First-principles data

Compound & Space group & Method & Remark & Result & experimental value \\
\hline
cubic BaFeO3 & - & r2SCAN & - & site magnetic moment (max.) 3.30 Bohr magnetons; saturation magnetisation μ_0M_s 0.76 T; absolute DOS spin polarization at E_F 98 % & saturation moment per atom 0.7 μB (cubic perovskite, powder, in a saturating field, magnetisation) \\
UNi2Si2 & P4/nmm & r2SCAN & - & site magnetic moment (max.) 2.12 Bohr magnetons; saturation magnetisation μ_0M_s 0.00 T; absolute DOS spin polarization at E_F 0.0 %; ferromagnetic stabilization energy relative to the lowest competing magnetic order -69 meV per magnetic atom & - \\
Sr2FeRhO6 & P-6m2 & r2SCAN & - & site magnetic moment (max.) 2.03 Bohr magnetons; saturation magnetisation μ_0M_s 0.00 T; ferromagnetic stabilization energy relative to the lowest competing magnetic order -12 meV per magnetic atom & - \\
LiMnCrF6 & P-31c & r²SCAN+U & - & site magnetic moment (max.) 4.30 Bohr magnetons; saturation magnetisation μ_0M_s 0.23 T; ferromagnetic stabilization energy relative to the lowest competing magnetic order -3.1 meV per magnetic atom & LiMnCrF6 (phase not stated): saturation moment per atom 0.456 μB (4.2 K) \\
Al3CrO6 & R3 & r²SCAN+U & - & site magnetic moment (max.) 2.42 Bohr magnetons; saturation magnetisation μ_0M_s 0.00 T; ferromagnetic stabilization energy relative to the lowest competing magnetic order -2 meV per magnetic atom & - \\
CuZrF6 & I4/mmm & r2SCAN & - & site magnetic moment (max.) 0.82 Bohr magnetons; saturation magnetisation μ_0M_s 0.00 T; ferromagnetic stabilization energy relative to the lowest competing magnetic order -3 meV per magnetic atom & - \\
CrBe2 & Fd-3m & r2SCAN & - & site magnetic moment (max.) 2.73 Bohr magnetons; saturation magnetisation μ_0M_s 0.00 T; ferromagnetic stabilization energy relative to the lowest competing magnetic order -411 meV per magnetic atom & - \\
UCoSi & Pnma & r2SCAN & the magnetic order is undecided & site magnetic moment (max.) 1.81 Bohr magnetons; saturation magnetisation μ_0M_s 0.00 T; absolute DOS spin polarization at E_F 0.0 % & - \\
SrEuRu4Ge4 & P4/mmm & r2SCAN & - & site magnetic moment (max.) 6.74 Bohr magnetons; saturation magnetisation μ_0M_s 0.00 T; absolute DOS spin polarization at E_F 0.0 %; ferromagnetic stabilization energy relative to the lowest competing magnetic order 0.0 meV per magnetic atom & - \\
PdCrF6 & P-1 & r²SCAN+U & - & site magnetic moment (max.) 2.29 Bohr magnetons; saturation magnetisation μ_0M_s 0.00 T & - \\
Mn2FeMoO6 & P1 & r²SCAN+U & - & site magnetic moment (max.) 4.12 Bohr magnetons; saturation magnetisation μ_0M_s 0.00 T; ferromagnetic stabilization energy relative to the lowest competing magnetic order -27 meV per magnetic atom & Mn2FeMoO6 (R3): ordered moment 4 μB (for Mn, 10 K, powder neutron diffraction) \\
Cs2Mn2V3O11 & Cm & r²SCAN+U & - & site magnetic moment (max.) 3.91 Bohr magnetons; saturation magnetisation μ_0M_s 0.00 T; ferromagnetic stabilization energy relative to the lowest competing magnetic order -3 meV per magnetic atom & - \\
KFeO2 & I-42d & r2SCAN & - & site magnetic moment (max.) 3.50 Bohr magnetons; saturation magnetisation μ_0M_s 0.00 T; ferromagnetic stabilization energy relative to the lowest competing magnetic order -441.3 meV per magnetic atom & KFeO2 (Pbca): ordered moment 3.91 μB (for Fe, neutron powder diffraction) \\
Rb2NaMnCl6 & P21/c & PBE+U & - & site magnetic moment (max.) 3.94 Bohr magnetons; saturation magnetisation μ_0M_s 0.16 T; ferromagnetic stabilization energy relative to the lowest competing magnetic order 6 meV per magnetic atom & - \\
Hf3Co4NiB2 & P4/mbm & r2SCAN & - & site magnetic moment (max.) 1.03 Bohr magnetons; saturation magnetisation μ_0M_s 0.30 T; absolute DOS spin polarization at E_F 74 %; ferromagnetic stabilization energy relative to the lowest competing magnetic order 22 meV per magnetic atom & - \\
NpSe3 & P21/m & r2SCAN & the magnetic order is undecided & site magnetic moment (max.) 3.09 Bohr magnetons; saturation magnetisation μ_0M_s 0.00 T; absolute DOS spin polarization at E_F 0.0 %; ferromagnetic stabilization energy relative to the lowest competing magnetic order 0.0 meV per magnetic atom & - \\